{"compound": "Ba2SrTi3O9", "space_group": "P4mm", "system": "(001) biaxial strain, ε_∥ = +2.4%, ε_⊥ = 0", "method": "AM05", "calculated direct band gap [eV]": 2.164}
{"compound": "ZrTiO4", "space_group": "I-4m2", "system": "+2% biaxial strain in the (001) plane", "method": "PBE", "calculated direct band gap [eV]": 2.403, "measured": "unstrained ZrTiO4 (alloy, Pbcn): band gap = 3.65 eV (diffuse reflectance at room temperature)"}
{"compound": "rutile SnO2", "space_group": "P42/mnm", "system": "+3.6% biaxial strain in the (001) plane, other dimensions held", "method": "LAK", "calculated direct band gap [eV]": 1.264, "measured": "unstrained SnO2 (P42/mnm): band gap = 3.62 eV (300 K)"}
{"compound": "GaAl2N3", "space_group": "Cmc2_1", "system": "applied [010]–[100] shear of +4.5%", "method": "PBE0@PBE", "calculated direct band gap [eV]": 5.364, "measured": "GaAl2N3 (alloy, P63mc): band gap = 4.87 eV (film, optical transmittance and reflectance)"}
{"compound": "TiWO5", "space_group": "I4mm", "system": "using the SnWO5 cell parameters", "method": "vdW-DF-cx", "calculated direct band gap [eV]": 0.650}
{"compound": "Ga4PN3", "space_group": "P-43m", "method": "HSEsol", "calculated direct band gap [eV]": 0.646}
{"compound": "TiSnS4", "space_group": "P3m1", "method": "GW (G0W0@PBE)", "calculated direct band gap [eV]": 1.601}
{"compound": "TaSbO5", "space_group": "Pmmm", "method": "HSE06", "calculated direct band gap [eV]": 2.788}